DFT results

* Ag₂O (disilver oxide) (P3₁21): DFT (PBE) volume 14.8 Å³ per atom [experimental value: Ag2O (Pn-3m): volume 17.50 Å³/atom (diffraction)]
* TlZnCa (P6̄m2): DFT (r2SCAN) net magnetic moment 0.00 μB per atom
* SrTaO₂N (strontium tantalum oxynitride) (Ima2): hybrid DFT (HSE06) calculated band gap 2.42 eV [experimental value: SrTaO2N (perovskite, I4/mcm): optical gap 2.1 eV (powder, from absorption onset wavelength, diffuse reflectance)]
* Zr₂ScLiO₆ (Pmn2₁): DFT (r2SCAN) net magnetic moment 0.00 μB per atom
* Li₃BO₃ (trilithium borate) (Pnma): r2SCAN+rVV10 bulk modulus 66 GPa
* geikielite (magnesium titanium trioxide): DD-r2SCANH excess of the least direct gap over the band gap by DD-r2SCANH 0.02 eV
* Ga₄MnO₈ (C2/m): r2SCAN+U fit to orders magnon bandwidth by the fit to orders 32 meV, Curie-Weiss temperature by the fit to orders 94 K, spin-wave stiffness by the fit to orders 12 meV Å²
* PtZnIn2 (Cmcm): DFT (r2SCAN) volume 19.9 Å³ per atom
* MnF₃ (manganic fluoride) (C2/c): hybrid DFT (HSE06) calculated least direct gap 2.29 eV
* Ni₃Sb₄O₆F₆ (I4̄3m): DFT (PBE) volume 14.4 Å³ per atom [experimental value: volume 13.87 Å³/atom (293 K, diffraction)]
* Ru₂FeV (Fm3̄m): DFT (r2SCAN) formation energy -0.22 eV per atom
* PdNa₂O₂ (C2/m): r2SCAN+rVV10 shear modulus 27 GPa, Young's modulus 74 GPa
* KB₅C (Pmc2₁): DFT (PBE) formation energy -0.12 eV per atom
* Ir₃Ta₃Ti₂ (P6₃/mcm): DFT (r2SCAN) formation energy -0.64 eV per atom
* PtCuSi (Pnma): DFT (r2SCAN) volume 14.3 Å³ per atom
* WTiN₃ (Cmcm): a learned potential, which relaxed it where DFT didn't volume, as a learned potential alone relaxes it 9.48 Å³ per atom, formation energy, as a learned potential alone relaxes it -0.697 eV per atom, energy above rivals, as a learned potential alone relaxes it 213 meV per atom